Within SevenNet-l3i5 (machine-learned potential), rhombohedral ordered In$_{0.4}$Ga$_{0.4}$Al$_{0.2}$P (R3m, No. 160) (remark: without LO-TO splitting) is found to have a top zone-centre optical mode of 397 cm^-1. Within rev-vdW-DF2, an atomically thin sheet of rhombohedral Bi$_2$Te$_2$Se (R$\bar{3}$m, No. 166) (layer count 3) is found to have a CBM depth below vacuum of 4.85 eV. Y2AlSi2 (Immm) was studied in PET-OMAD-S (machine-learned potential), where its cell volume per atom equals 19.8 Å³ per atom. Experiment gives it a volume of 20.17 Å³/atom (diffraction). Zn$_{\mathrm{Co}}$ in orthorhombic CoNiSi$_4$ (Pmmn, No. 59) (1 of 4 replaced) was studied in GGA-PBEsol, where its electronic density of states near the Fermi level (within about 0.4 eV) equals 0.267 states/eV per atom. Within r²SCAN+rVV10, Ge$_{\mathrm{Si}}$ in monoclinic Ag$_2$ZnSiO$_4$ (Pc, No. 7) (1 of 4 replaced) is found to have a calculated largest energy gap near the Fermi level of 0.834 eV and a calculated HOMO-LUMO gap of 0.834 eV. Within PET-MAD-S 1.6 (machine-learned potential), the (100) facet of orthorhombic ordered Ni$_2$Ge$_{0.5}$Si$_{0.5}$ (Pmn2$_1$, No. 31) (3.7 Å thick film) is found to have a surface energy of 1.94 J m-2. Within GGA-PBEsol, Cl$_{\mathrm{S}}$ in a sheet of SnSSe (25% Cl doping) (remark: doubtful: the k-mesh, or the interpolation on it, may be too coarse) is found to have a work function φ of 5.26 eV. CdZn5O6 (R3) was studied in PBE+D3, where its calculated energy band gap equals 0.51 eV. Within GGA-PBEsol, cubic Ba$_2$GaVO$_6$ (Fm$\bar{3}$m, No. 225) is found to have a static dielectric constant of 99.2. LiSr3CaGaAs4 (Cm) was studied in PET-OMat-S (machine-learned potential), where its incompressibility equals 37 GPa. hexagonal Nb$_4$C$_3$N (P$\bar{6}$m2, No. 187) was studied in SCAN (remark: doubtful: it includes the strain energy of another functional's geometry), where its formation energy per atom equals -0.50 eV atom⁻¹. Within GGA-PBEsol, the (110) facet of L10 FeNi (7.0 Å thick film) is found to have a surface energy of 2.81 J m-2.